We ran SCAN on the (010) surface of ZrPtSi (Pnma) (7.8 Å film) and found that its electron work function is 4.6 eV.

When the (100) surface of Pt2InAs (Pmn21) (5.5 Å film) is calculated with DFT (LDA), the electron work function is 5.0 eV.

We ran revPBE on the (001) surface plane of CrB-type ZrNi (10.2 Å film) and found that its electron work function is 3.1 eV.

When the (11-20) surface of TiHfCN (R-3m) (7.8 Å film) is calculated with DFT-PBEsol, the electron work function is 3.4 eV.

We ran RPBE on a (101) film of NiCu (about 8 Å thick ({111} on the underlying cubic axes), with Ag for the outermost Cu) and found that its electron work function is 4.4 eV.

When a sheet of trigonal Ta<sub>2</sub>ZnS<sub>4</sub> (P-3m1) (2 layers) is calculated with PBE+D3(BJ), the electron work function is 5.3 eV.

We ran DFT-PBEsol on the (001) surface plane of orthorhombic HfPdSi (Pnma) (15.0 Å film) and found that its electron work function is 3.9 eV.

When the (110) surface plane of tetragonal RuNiCu (I4mm) (9.1 Å film) is calculated with DFT-PBEsol, the electron work function is 4.8 eV.

We ran DFT (LDA) on the (0001) surface plane of hexagonal Tl<sub>3</sub>Pb (P6<sub>3</sub>/mmc) (8.4 Å film) and found that its electron work function is 4.0 eV.

When the (100) surface plane of tetragonal La<sub>2</sub>Ni<sub>2</sub>In (P4/mbm) (3.8 Å film) is calculated with DFT (r2SCAN), the electron work function is 2.3 eV.

When a sheet of 1T-TiSe<sub>2</sub> (3 layers) is calculated with DFT (r2SCAN), the electron work function is 5.5 eV.

We ran DFT-PBEsol on the (001) surface plane of S-phase MgCuAl<sub>2</sub> (3.6 Å film) and found that its electron work function is 4.2 eV.

When a sheet of ordered Sn<sub>0.5</sub>Ge<sub>0.5</sub>STe is calculated with rev-vdW-DF2 (remark: doubtful), the electron work function is 5.4 eV.

We ran DFT-PBE on the (010) surface plane of orthorhombic NbMn (Cmmm) (9.0 Å film) and found that its electron work function is 4.3 eV.

When the (0001) surface plane of hexagonal Mn<sub>3</sub>Sn (P6<sub>3</sub>/mmc) (4.2 Å film) is calculated with vdW-DF-C09, the electron work function is 4.4 eV.

We ran DFT-PBE on the (001) surface plane of tetragonal Ti<sub>2</sub>Ag (I4/mmm) (11.9 Å film) and found that its electron work function is 3.9 eV.

When the (11-20) surface plane of rhombohedral ScTaC<sub>2</sub> (R-3m) (4.8 Å film) is calculated with DFT-PBEsol, the electron work function is 3.9 eV.

When the (010) surface plane of monoclinic TcO<sub>2</sub> (7.1 Å film) is calculated with revPBE, the electron work function is 5.5 eV.

We ran DFT-PBE on the (010) surface plane of orthorhombic WNb (Cmmm) (18.2 Å film) and found that its electron work function is 4.6 eV.

When the (001) surface plane of orthorhombic PtCu<sub>2</sub> (Immm) (11.9 Å film) is calculated with DFT-PBE, the electron work function is 4.5 eV.

We ran DFT-PBEsol on a (11-20) film of AlCu (about 8 Å thick, with In for the outermost Al) and found that its electron work function is 4.1 eV.

We ran DFT (LDA) on the (110) surface plane of orthorhombic ZrGeSi (F222) (6.6 Å film) and found that its electron work function is 4.1 eV.

When the (001) surface plane of rock-salt MnO (6.7 Å film) is calculated with DFT-PBE (remark: not the ground state), the electron work function is 3.1 eV.

When a (010) film of ordered TaAs<sub>0.5</sub>P<sub>0.5</sub> (about 8 Å thick ({100} on the underlying tetragonal axes), with Bi for the outermost As) is calculated with r²SCAN+SOC, the electron work function is 4.4 eV.

We ran DFT-PBEsol on a (001) film of HfZrSi2 (about 12 Å thick (on the ordered crystal's own axes), with Sc for the outermost Zr) and found that its electron work function is 3.2 eV.

We ran DFT-PBE on a (10-10) film of WN (about 8 Å thick) and found that its electron work function is 4.3 eV.

We ran WC on the (010) surface plane of orthorhombic Hf<sub>2</sub>ZrCN<sub>2</sub> (Imm2) (4.6 Å film) and found that its electron work function is 2.3 eV.

When the (001) surface plane of cubic RhSn (P2<sub>1</sub>3) (7.6 Å film) is calculated with PW91, the electron work function is 4.5 eV.

When the (11-20) surface of PdAg3 (P-6m2) (7.1 Å film) is calculated with DFT-PBEsol, the electron work function is 4.4 eV.

We ran vdW-DF-C09 on the (111) surface of LaIn3 (Pm-3m) (8.3 Å film) and found that its electron work function is 3.4 eV.

We ran RPBE+SOC on the (110) surface plane of cubic Pt (Fm-3m) (9.7 Å film) and found that its electron work function is 5.0 eV. Measurements on it find a work function of 5.4 eV ((110) face).

We ran DFT-PBEsol on a (100) film of IrO<sub>2</sub> (about 11 Å thick) and found that its electron work function is 6.2 eV.